Simulation summary

PBEsol+D4 gives Cs2KOI (No. 123) a mean atomic volume of 35.1 Å3/atom.

DFT-PBEsol predicts that SrPbF6 (strontium hexafluoroplumbate(IV)) (No. 166) has a mean atomic volume of 14.4 Å3/atom. Experimentally, SrPbF6 (P42/mmc) has a volume of 15.20 Å³/atom (diffraction).

DFT-r2SCAN predicts that Hf2CrN3 (No. 71) (+0.75% biaxial strain in the (001) plane) has a mean atomic volume of 11.0 Å3/atom.

DFT-HSE06 predicts that chalcopyrite silver gallium ditelluride has a mean atomic volume of 30.9 Å3/atom. Experiment gives it a volume of 29.51 Å³/atom (diffraction).